DFT results

Within PET-OMat-S (machine-learned potential), BaCd2P2 (space group No. 164) is found to have a VRH shear modulus G of 29.96 GPa, a modulus of elasticity (Hill average) of 74.85 GPa, a C11 of 95.60 GPa, a C12 of 28.30 GPa, a C13 of 29.07 GPa and a C33 of 84.17 GPa.
A nanosheet of ZrSe2 (+6% uniaxial strain in its plane, at right angles to a shortest lattice vector, other dimensions held) was studied in DFT (PBE), where its ionisation energy equals 5.60 eV.
CdCu3O4 (space group No. 156) was studied in MACE-MPA-0 (machine-learned potential), where its lowest Γ-point phonon frequency excluding acoustic modes (imaginary reported as negative) equals 33.68 1/cm.
hexagonal Ta2N (space group No. 162) was studied in DFT (PBEsol), where its lattice parameter a equals 5.262 Å, its unit-cell edge length c equals 4.913 Å, its mass density equals 15.90 g cm⁻³ and its average nearest-neighbor distance ⟨dNN⟩ equals 2.137 Å. In experiments on it, a = 5.285, c = 4.919 Å. In experiments on Ta2N (hexagonal L'3, P63/mmc), the density is 15.86 g/cm³ (X-ray density).